Simulation summary

Pt2NiSi6 (space group P-3m1) was studied in mBEEF, where its ΔE_f equals -0.37 eV/atom.

Within r2SCAN+SOC, TiNbRu (space group I4mm) is found to have a volume per atom of 15.8 A^3/atom.

B2SbAs (space group P-4m2) was studied in PET-MAD-S 1.6 (machine-learned potential), where its volume per atom equals 15.8 A^3/atom.

Pb3Sn2SeTe4 (space group I4mm) (+2.4% uniaxial strain along [100]) was studied in DFT-r2SCAN, where its volume per atom equals 33.5 A^3/atom.

Within rVV10, Ga2Al2Te3S3 (space group Cm) is found to have a lowest Γ-point phonon frequency excluding acoustic modes (imaginary reported as negative) of 30.36 cm-1.

Within DFT-r2SCAN, Ti2Sn2TeS3Se4 (space group P1) is found to have a frequency of the highest optical mode at Γ in the computed cell of 432.3 cm-1 and a ΔE_mix vs. C2 TiSnS2Se2 and C2 TiSnTe2Se2 of 4.065 meV per atom.

Rb2AgAlBr6 (space group Fm-3m) was studied in DFT-r2SCAN (remark: without LO-TO splitting), where its top zone-centre optical mode equals 266 cm-1.

Li2TlAsO4 (space group I-42m) was studied in TPSSh, where its theoretical E_gap equals 3.57 eV.

Within DFT-r2SCAN, Sr3PCl3 (space group Pm-3m) is found to have an electron effective mass m* of 0.44 m_e.

Within MS1, In6P2AsSb3 (space group P3m1) is found to have a ΔE_f of -0.13 eV/atom.

Within DFT-PBEsol, K2BiIO6 (space group Fm-3m) is found to have a polycrystalline longitudinal sound velocity of 5.820 km/s, a speed of sound (shear waves, polycrystal) of 3.238 km/s and a Debye temperature from elastic constants of 438.4 K.

Within DFT (LDA), Mg2HgZnSe4 (space group Pmm2) (remark: doubtful) is found to have an orientationally averaged electronic relative permittivity ε_r,∞ of 6.972 and a directionally averaged long-wavelength refractive index of 2.640.

LuCoIrGe2 (space group I-4m2) was studied in DFT-HSE06, where its volume per atom equals 16.2 A^3/atom.

Within DFT-r2SCAN, Ag2HgCl3I (space group P1) is found to have an electron effective mass m* of 0.37 m_e.

Within PBE0, MgAu2F8 (space group C2/m) (-1.5% biaxial strain in the (001) plane) is found to have a theoretical E_gap of 4.49 eV.

Mg2Be2SSe3 (space group P3m1) was studied in DFT (LDA) (remark: doubtful: it includes the strain energy of another functional's geometry), where its ΔE_f equals -1.02 eV/atom.

Within MACE-MPA-0 (machine-learned potential), CuAgAl2O4 (space group I-4) (remark: doubtful: the cell and its end members may not have kept one structure) is found to have a ΔE_mix vs. I-42d AgAlO2 and I-42d CuAlO2 of 21.43 meV per atom.

VPd3 (space group Pm-3m) (+0.8% biaxial strain in the (111) plane) was studied in optB88-vdW (remark: not the ground state; doubtful), where its total magnetic moment per atom equals 0.32 μB/atom.

Within r2SCAN+SOC, Ba10CaLa (space group I4/mmm) is found to have a near-Fermi-level density of states (DOS, window half-width ≈ 0.4 eV) of 1.455 states/eV per atom.

TiSi3C4 (space group P3m1) was studied in RPA@r2SCAN, where its ΔE_f equals -0.21 eV/atom.

Within PBEsol+DMFT, TiVS4 (space group P2/m) is found to have a maximum long-time d-shell magnetic moment in the paramagnetic phase of 0.685 Bohr magnetons, a largest equal-time local magnetic moment of any d shell of 1.870 Bohr magnetons and a ratio of the quasiparticle effective mass to the band mass of 1.503.

AgBa2Br5 (space group C2/c) was studied in DFT-PBEsol, where its ΔE_f equals -1.90 eV/atom.

Tl2SCl6 (space group Immm) was studied in r2SCAN+rVV10 (remark: doubtful), where its electron effective mass m* equals 0.55 m_e.

Within MS-PBEl, zinc blende mercuric telluride is found to have a volume per atom of 35.2 A^3/atom. As measured, it has a volume of 34.01 Å³/atom (diffraction).